DFT results

- CuPt-type In0.5Ga0.5P: HSE06@PBE computed Eg 1.44 eV; vs experimental value: band gap = 1.85 eV (CuPt-ordered, 298 K, ordered alloy, smallest gap observed)
- B1 calcium sulfide, +1.2% uniaxial strain along [001]: HSE06@PBE computed Eg 3.52 eV; vs experimental value: unstrained CaS (Fm-3m): band gap = 4.43 eV
- Al2AsSb (space group P-4m2), at 1 GPa: PBE0 computed Eg 1.97 eV
- rock-salt sodium chloride: PBEsol computed Eg 4.99 eV; vs experimental value: band gap = 8.5 eV (NaCl type)